CoNi3 in P63/mmc, no. 194
functional: HSE12s
remark: doubtful: the cell isn't fully relaxed
volume: 12.7 A^3/atom

Al2Co3W in P4/mmm, no. 123
functional: DFT (r2SCAN)
volume: 11.7 A^3/atom

Mg2Pb3Se3TeS in Imm2
functional: DFT (PBEsol)
volume: 26.0 A^3/atom

BaCoO5Ta in C2/c, no. 15
functional: MACE-MPA-0 (machine-learned potential)
volume: 15.0 A^3/atom

scheelite-type O4ScV
functional: r²SCAN+D3(BJ)
volume: 10.3 A^3/atom
experimental value: O4ScV (I41/amd): volume 11.79 Å³/atom (296 K, diffraction)

Al5CoCu2NiRu in Amm2, no. 38
functional: hybrid DFT (HSE06)
volume: 12.7 A^3/atom

Co5Al in P-62m
functional: DFT (PBEsol)
volume: 10.7 A^3/atom

MoS2Se2Te2W2 in Cm, no. 8
functional: PET-OMAD-S+D3(BJ) (machine-learned potential)
volume: 19.3 A^3/atom

PdSi2Ti2 in P4/mbm, no. 127
functional: MACE-MPA-0 (machine-learned potential)
volume: 14.9 A^3/atom

FeNi4Pd in C2/m, no. 12
functional: EAM (force field)
volume: 11.8 A^3/atom

Sc2ZnAl3 in R-3m
functional: DFT (r2SCAN)
volume: 17.6 A^3/atom

F3HN4Zn8 in C222, no. 21
functional: hybrid DFT (HSE06)
volume: 11.0 A^3/atom

CuNaTe3Zr in Pnma, no. 62
functional: DFT (PBEsol)
volume: 26.4 A^3/atom

La2PdRh in Pm, no. 6
functional: GAM
remark: doubtful: it relaxed to a cell whose proportions differ from the given one's by over 8%
volume: 26.0 A^3/atom

Cs2PdS2 in Cmc21, no. 36
functional: PET-MAD-S 1.6 (machine-learned potential)
volume: 30.2 A^3/atom

La2TiZnBi2O2 in P-4m2
functional: DFT (r2SCAN)
volume: 22.4 A^3/atom